Simulation summary

Compound & Space group & Case & Functional & Remark & Result & lab value \\
\hline
Pb$_4$HgRh & I422 & - & PET-OMAD-S (machine-learned potential) & - & shear modulus (Hill average) 15.55 GPa; Young's modulus (Hill average) 43.28 GPa; elastic constant C11 86.94 GPa; elastic constant C12 55.76 GPa; elastic constant C13 52.36 GPa; elastic constant C33 106.0 GPa & - \\
ordered MoSe$_{0.25}$Te$_{1.75}$ & Pm & - & PBE+D3(BJ) & - & volume 23.7 Å³ per atom & - \\
ordered InP$_{0.25}$As$_{0.75}$ & R3m & -2.4% axial strain in the [11$\bar{2}$0] direction & GFN1-xTB (tight binding) & - & volume 27.5 Å³ per atom & - \\
SnGeO4 & Pmmm & - & DFT-PBE & - & lattice constant a 3.085 Å; lattice constant b 6.595 Å; lattice constant c 6.642 Å; density 6.274 g/cm³; mean distance to the nearest neighbour 1.976 Å & - \\
MgGeO$_2$ & P4mm & - & PBE+D3(BJ) & doubtful: the cell is unstable against strain in DFT & elastic constant C11 68.18 GPa; elastic constant C12 86.95 GPa; elastic constant C13 9.22 GPa; elastic constant C33 21.19 GPa; elastic constant C44 -10.72 GPa & - \\
Mg6Sb3As & R-3m & - & DFT (r2SCAN) & - & volume 27.4 Å³ per atom & - \\
PbHfS3 & Pnma & -0.5% uniaxial strain along [010] & DFT-PBEsol & - & volume 22.7 Å³ per atom & unstrained PbHfS3 (Pnma): volume = 23.40 Å³/atom (diffraction) \\
ordered In$_{0.625}$Ga$_{0.375}$ & Pmmm & - & DFT-PBEsol & - & volume 22.7 Å³ per atom & - \\
TiGeSi4N8 & F-43m & - & DFT-PBEsol & - & density 4.552 g/cm³; mean distance to the nearest neighbour 1.887 Å; lattice constant a 7.954 Å; mean distance from the Ti site to its 4 nearest neighbours 1.897 Å & - \\
Fe$_2$PrErGe$_4$ & Immm & - & DFT-PBE & - & volume 18.3 Å³ per atom & - \\
AgReO4 & I41/a & - & PET-OMAD-S (machine-learned potential) & - & volume 13.5 Å³ per atom & volume = 14.18 Å³/atom (297 K, diffraction) \\
TiBiFe2O6 & R3 & +1% biaxial strain in the (0001) plane & DFT-PBEsol & - & lattice constant a 5.322 Å; lattice constant c 13.88 Å; density 6.796 g/cm³; mean distance to the nearest neighbour 1.992 Å; shortest distance from Ti to its first shell of neighbours 1.944 Å; longest distance from Ti to its first shell of neighbours 2.051 Å & - \\
ZrCuLa$_2$S$_6$ & Fm$\bar{3}$m & - & DFT-PBE & - & density of states within about 0.2 eV of the Fermi level 0.294 states/eV per atom & - \\
TaAlCSi & R3m & - & DFT (r2SCAN) & - & volume 13.1 Å³ per atom & - \\
Cd$_2$HgS$_3$ & P6$_3$mc & - & HSE06@PBE & - & calculated smallest direct gap 1.239 eV & - \\
fluorite IrO2 & Fm-3m & - & DFT (LDA) & - & volume 9.5 Å³ per atom & IrO2 (P42/mnm): volume = 10.68 Å³/atom (diffraction) \\